Cu2GaBS4 (I-4) was studied in PET-OMAD-S (machine-learned potential), where its lowest optical phonon at the zone centre (negative if imaginary) equals 84.78 cm⁻¹. A freestanding sheet of PtAsF (+1.5% in-plane uniaxial strain perpendicular to the shortest lattice vector) was studied in DFT-LDA, where its calculated band gap equals 1.9 eV. As measured, unstrained SiSe2 (bulk chain structure of edge-sharing tetrahedra, Ibam) has a highest zone-centre phonon of 515 cm⁻¹ (Raman). SiSe2 (P3121, trigonal) (under biaxial strain of -1% in the (0001) plane) was studied in PET-OMat-S+D3(BJ) (machine-learned potential) (remark: without LO-TO splitting), where its top optical phonon equals 433 cm⁻¹. Within GFN1-xTB (tight binding), B2NP (P-6m2, hexagonal) (P = 1 GPa) (remark: doubtful) is found to have a hole mass (harmonic mean over directions) of 0.206 m_e.